Q: What does SevenNet-0 (machine-learned potential) give for Ga3V3As8 (space group P-6)?
A: The bulk modulus is 19 GPa.

Task: estimate the DFT-PBEsol result for MnWO4 (manganese(II) tungstate) (space group P2/c, monoclinic) (+4.5% biaxial strain parallel to (100)).
Answer: net magnetic moment 0.83 μB/atom

When unstrained NiSb2O6 (P42/mnm) is measured, the ordered moment is 1.6 μB (for Ni, 1.5 K, neutron powder diffraction).
Q: What does HSE03 give for NiSb2O6 (nickel antimonate) (space group P-31m, trigonal) (lattice fixed to that of NiAs2O6)?
A: The largest spin moment on one atom is 1.710 μB.

Q: What does PET-MAD-S 1.6+D3(BJ) (machine-learned potential) give for BaF4Pb (space group P4/nmm, tetragonal)?
A: The elastic constant C44 is 14.12 GPa and the Poisson's ratio (Hill average) is 0.274.